First-principles data

Formula	Space group	System	Theory	Remark	Result	experiment
MnFeNi4O8	F-43m	-	PBE+U	-	formation enthalpy -1.34 eV per atom	-
antiperovskite Li3OCl	-	-	SevenNet-0 (machine-learned potential)	-	formation enthalpy -1.83 eV per atom	-
NaSrLaTeO6	F-43m	-	HSE06	-	computed band gap 5.12 eV	-
NaLaHfTiO6	F-43m	-	MACE-MPA-0 (machine-learned potential)	-	formation enthalpy -3.24 eV per atom	-
Cs2TiF6	P-3m1	+0.75% biaxial strain in the (0001) plane	PBEsol	-	strain along the (0001) plane normal -0.692 %	-
MoMn5Ir2	Amm2	+1.6% biaxial strain in the (010) plane, other dimensions held	PBEsol	-	mean density of states in a window of roughly ±0.2 eV centred on EF 1.157 states/eV per atom; E_strain 13.45 meV per atom; half-trace of the in-plane stress tensor (compression negative) 11.04 GPa	-
Sr3SnTi2O9	Cmmm	-	PBEsol	-	V/N 12.4 Å³/atom	-
SnGe3S2Se2	Imm2	-	HSE03	-	computed band gap 0.73 eV	-
SnPS3	P21/c	+0.75% biaxial strain in the (001) plane	PET-OMat-S (machine-learned potential)	-	V/N 24.4 Å³/atom	unstrained SnPS3 (P21/c): volume = 22.66 Å³/atom (diffraction)
hexagonal WO3	P6/mmm	+2% uniaxial strain along [1-100]	PBEsol	-	average electron effective mass 0.25 m_e	unstrained WO3 (P21/c): electron mass = 0.9 m_e (298 K, approximate value)
YScInN3	P3m1	+1.6% biaxial strain in the (10-10) plane, other dimensions held	optB88-vdW	-	computed min. direct gap 2.004 eV	-
antifluorite Mg2Sn	-	at 6 GPa	PBE0	-	computed band gap 0.93 eV	Mg2Sn (antifluorite, Fm-3m) at ambient pressure: band gap = 0.21 eV (298 K)
RuCoAl2	I41/amd	-	MACE-MPA-0 (machine-learned potential)	-	K0 186 GPa	-
GaCuS2	P3m1	-	PBEsol	-	density ρ 4.918 g/cm^3; average nearest-neighbor distance 2.273 Å; lattice parameter a 3.535 Å; length of lattice vector c 6.158 Å; average distance from the Ga site to its 6 nearest neighbors 2.482 Å	GaCuS2 (gallite, I-42d): density = 4.2 g/cm³
GeSb2Se4	-	isolated sheet	LDA	doubtful	E_vac − E_CBM 4.97 eV	-
KCu4Se3	P4/mmm	+1.2% uniaxial strain along [100]	MACE-MPA-0 (machine-learned potential)	-	V/N 20.5 Å³/atom	-